Simulation summary

ordered Sn0.5Ge0.5O2 (Cmmm) by revPBE => formation energy from the elements -1.29 eV per atom
Ga2BAs3 (P3m1), +1.2% biaxial strain parallel to (10-10) by DFT-PBE => c lattice constant 9.678 Å, ρ_calc 4.958 g/cm^3, ⟨d_NN⟩ 2.296 Å, shortest As–X distance (X in the first shell) 2.094 Å, d_max from As to its first coordination shell 2.516 Å, lattice strain perpendicular to the (10-10) planes -0.735 %
GaSbSeTe2 (Imm2) by DFT-PBEsol => average volume per atom 26.5 Å^3/atom
BaPbZr2O6 (Pmm2), +3% biaxial (001) strain at constant perpendicular cell length by DFT-r2SCAN => direction-averaged in-plane stress σ_ip (positive for tension) 9.077 GPa
Co2IrNiAs2 (P-62m) by DFT-PBE => ρ_calc 10.90 g/cm^3, ⟨d_NN⟩ 2.382 Å, cell length a 6.424 Å, c lattice constant 6.631 Å, average nearest-neighbor distance at the 4-coordinate Ir site 2.431 Å
WSSe (P-6m2) by DFT (LDA) => average volume per atom 18.4 Å^3/atom
Zr2HfCN2 (P3m1) by revPBE => electronic density of states near the Fermi level (within about 0.4 eV) 0.286 states/eV per atom
ZrNb2CN2 (I4/mmm), -1.5% biaxial strain in the (110) plane by DFT-PBEsol => average volume per atom 10.9 Å^3/atom
CaTiO3 (Amm2) by DFT-PBE => ρ_calc 3.767 g/cm^3, ⟨d_NN⟩ 1.974 Å, cell length a 3.862 Å, lattice parameter b 5.497 Å, c lattice constant 5.645 Å, average nearest-neighbor distance at the 12-coordinate Ca site 2.788 Å [measured: CaTiO3 (Pnma): density = 3.98 g/cm³ (298 K)]
perovskite SrVO3, FM spin arrangement by DFT-r2SCAN (remark: doubtful) => average volume per atom 11.4 Å^3/atom [measured: SrVO3 (Pm-3m): volume = 11.35 Å³/atom (diffraction)]
Ag3Cd (Pnnm), +1% biaxial strain in the (100) plane by DFT-PBEsol => d_max from Ag to its first coordination shell 2.972 Å, lattice strain perpendicular to the (100) planes -0.996 %
VW7N8 (P3m1) by SevenNet-0 (machine-learned potential) => incompressibility 392 GPa
δ-NbN by PET-OMAD-S (machine-learned potential) => incompressibility 350 GPa [measured: bulk modulus = 292 GPa (single crystal, from measured single-crystal elastic constants)]
FeNi2 (Cmmm), +1.5% biaxial (100) strain at constant perpendicular cell length by EAM (force field) => strain energy E_s 8.233 meV per atom, direction-averaged in-plane stress σ_ip (positive for tension) 7.714 GPa
In2AlPSb2 (C2/m), at 4 gigapascals by PET-MAD-S 1.6 (machine-learned potential) => average volume per atom 23.7 Å^3/atom
CdAl2SnO6 (P-6m2), at 9 gigapascals by DFT (LDA) => electronic density of states near the Fermi level (within about 0.2 eV) 0.105 states/eV per atom
SrAl2SnO6 (P4/mmm) by MACE-MPA-0 (machine-learned potential) (remark: without LO-TO splitting) => top zone-centre optical mode 709 cm⁻¹
BaHg2As2 (I4/mmm) by DFT-PBEsol => formation energy from the elements -0.44 eV per atom
rutile FeF2 by DFT-PBE => cell length a 4.727 Å, c lattice constant 3.355 Å, ρ_calc 4.158 g/cm^3, ⟨d_NN⟩ 1.995 Å, shortest F–X distance (X in the first shell) 1.995 Å, d_max from F to its first coordination shell 2.152 Å [measured: a = 4.7, c = 3.31 Å (rutile), density = 4.28 g/cm³ (rutile)]
NaOH (Pbcm), +0.75% biaxial strain parallel to (010) by mBJ => m_e* 0.59 m₀
HgGaS2Cl (P2/m), at the lattice parameters of CdGaS2Cl by DFT-r2SCAN => computed smallest direct gap 0.801 eV
Sr2CaO3 (P-3m1), +1.2% biaxial strain parallel to (0001) by SevenNet-0 (machine-learned potential) => strain energy E_s 2.574 meV per atom, direction-averaged in-plane stress σ_ip (positive for tension) 2.068 GPa
GeHfO4 (P-6m2) by DFT-PBEsol => average volume per atom 25.2 Å^3/atom [measured: GeHfO4 (I41/a): volume = 10.34 Å³/atom (diffraction)]
W2MoS3Se3, sheet, +3% biaxial strain in its plane by GFN1-xTB (tight binding) => hole effective mass (harmonic mean over directions) 1.182 m₀, strain energy E_s 19.59 meV per atom, mean in-plane 2D stress (positive = tensile) 3.216 N/m